Computed values

With r²SCAN, we obtain for a CaPd2Sb(101) slab [Pnma, no. 62] (slab: large) a NH3 adsorption energy using the regularized-restored SCAN (r²SCAN) functional of -0.94 eV.
With G₀W₀@r2SCAN, we obtain for Sr6CdSn(BO3)6 [R-3, no. 148] a theoretical G₀W₀ quasiparticle band gap of 6.62 eV.
In the lab, MgAl2O4 (Fd-3m) shows an electronic permittivity of 2.77 (300 K, infrared reflectance). With r2SCAN with independent particles and HSE06's gap, we obtain for normal spinel magnesium aluminate (gap: HSE06, wavelength: 589, thickness: 500) a polarization-dependent absorption edge shift of 0.00 eV, an absorption coefficient at 589 nm of 0.00 per μm, a maximum theoretical power conversion efficiency (PCE) of a solar absorber layer 500 nm thick of 0.0 %, an ε_∞ (IPA) of 2.78 and an Abbe number of 79.2.
With r²SCAN, we obtain for Cu4Se5S [Pmmn] a cell volume per atom of 19 Å3/atom.
With r²SCAN, we obtain for P(i) in CaCu4P2 [P42/mnm, no. 136] a binding energy of a single interstitial P atom of -1.76 eV, a change in cell volume induced by one extra phosphorus atom of 31.6 Å³ and a change in total magnetic moment of the cell on adding one P atom of 0.00 Bohr magnetons.
With r²SCAN, we obtain for TiBe [Pm-3m] a shear modulus G of 83 GPa and a Young's modulus of 205 GPa.
With r²SCAN, we obtain for cobalt(II) perchlorate [R-3, no. 148] an interlayer sliding barrier of 1.57 meV Å⁻² and a barrier height for layer gliding (at the higher-barrier gap where there are two) of 1.57 meV Å⁻².
With r²SCAN, we obtain for In2Te2S3 [Cm, no. 8] (nonmagnetic calculation) a calculated density of 4.74 g/cm3 and an E_coh of 3.04 eV/atom.